DFT results

## C2H2O4 (P21/c)
DD-PBE0 results
theoretical smallest direct gap: 7.679 eV

## ZrTeS4 (C2/m, #12)
OFR2 results
theoretical smallest direct gap: 1.024 eV

## KYS2 (P-3m1, #164)
HSE results
theoretical smallest direct gap: 4.083 eV

## Ba2AuAlO4 (P4/mmm, #123)
SCAN results
theoretical smallest direct gap: 2.334 eV

## Pb4CdSe2Te3 (R3m)
HISS results
theoretical smallest direct gap: 1.301 eV
hole mass (harmonic mean over directions): 0.247 m_e

## Br2ICl (C2/m), +1.5% biaxial strain in the (001) plane
GLLB-SC results
theoretical smallest direct gap: 2.420 eV

## ScGa2AlN4 (I-4, #82)
DD-RSH-CAM results
theoretical smallest direct gap: 4.872 eV

## POFCl2 (P2_1/c, #14), at p = 8 GPa
vdW-DF2 results
theoretical smallest direct gap: 5.526 eV

## BeZn3S2Se2 (Pm, #6)
HISS results
theoretical smallest direct gap: 3.469 eV
hole mass (harmonic mean over directions): 0.409 m_e
shear modulus (Hill average): 38.33 GPa
Young's modulus (Hill average): 98.52 GPa
Poisson's ratio (Hill average): 0.285
longitudinal speed of sound in a polycrystal: 5.321 km/s

## Al2PAs (R3m)
SCAN results
theoretical smallest direct gap: 2.603 eV

## bixbyite indium sesquioxide (Ia-3, #206), +2.4% (001) biaxial strain, out-of-plane dimension fixed
GW (G₀W₀@r2SCAN) results
theoretical smallest direct gap: 1.571 eV
lab value: unstrained In2O3 (bixbyite, Ia-3): optical gap = 3.71 eV

## ScZn2SbO6 (R3, #146), [0001] axis strained uniaxially by +3.6%
HSE results
theoretical smallest direct gap: 4.351 eV

## Mg5Se2Te3 (I-4m2), on the lattice of Mg5S2Te3
HSE results
theoretical smallest direct gap: 3.349 eV

## MgAl2TiO6 (R3, #146), [0001] axis strained uniaxially by -3.6%
GW (G₀W₀@HSE06) results
theoretical smallest direct gap: 6.235 eV

## Rb2H2Te (C2/c, #15), (100) biaxial strain, ε = -0.8%
mBEEF results
theoretical smallest direct gap: 3.534 eV

## NaLi2BiI6 (R3), +1.5% biaxial strain in the (0001) plane
DD-RSH-CAM+SOC results
theoretical smallest direct gap: 2.903 eV

## Ca2SiTe4 (I-42m, #121)
HSE results
theoretical smallest direct gap: 2.285 eV

## chalcopyrite BeSiN2 (I-42d)
r2SCAN50 results
theoretical smallest direct gap: 7.879 eV

## Ca2LaTaO6 (R-3, #148), (0001) biaxial strain, ε = -1.6%
PBE0 results
theoretical smallest direct gap: 6.592 eV

## Pb3CdSe2Te2 (R3m)
rSCAN results
theoretical smallest direct gap: 0.968 eV

## Ag2CdSnSTe3 (Cm, #8), -3% strain along [010], no Poisson relaxation
HSE results
theoretical smallest direct gap: 0.502 eV

## PbSnSSe (R3m)
CAM-B3LYP results
remark: doubtful: it relaxed to a cell whose proportions differ from the given one's by over 8%
theoretical smallest direct gap: 3.368 eV

## NaHS (P21/m)
CAM-B3LYP results
theoretical smallest direct gap: 7.256 eV

## MgZn3S4 (R3m, #160), lattice parameters set to MgZn3Se4 values
B1WC results
theoretical smallest direct gap: 2.611 eV
lab value: Zn0.75Mg0.25S (alloy, P63mc): band gap = 3.95 eV (film, 300 K, optical transmission)

## GeTi3O8 (P2/m, #10)
HSE results
theoretical smallest direct gap: 3.175 eV

## magnesium dititanate (MgTi2O5) (Cmcm, #63), lattice parameters set to MgCr2O5 values
r²SCAN results
theoretical smallest direct gap: 3.294 eV
lab value: unstrained MgTi2O5 (Cmcm): band gap = 3.6 eV (298 K)

## germanium monotelluride (GeTe) (I4/m, #87)
HSE results
theoretical smallest direct gap: 0.649 eV

## CsRbTeF6 (P3, #143), (0001) biaxial strain, ε = -0.5%
HSE results
theoretical smallest direct gap: 6.206 eV

## InAl3AsSb3 (Cm, #8), at p = 1 GPa
QSGW results
theoretical smallest direct gap: 1.454 eV

## Ba3Se2Te (P-3m1), on the lattice of Sr3Se2Te
HSE results
theoretical smallest direct gap: 2.383 eV

## HfPb2GeO8 (Immm, #71)
TASK results
theoretical smallest direct gap: 1.307 eV

## AgLu2AsSe2 (I-4m2, #119)
r2SCAN+SOC results
theoretical smallest direct gap: 2.002 eV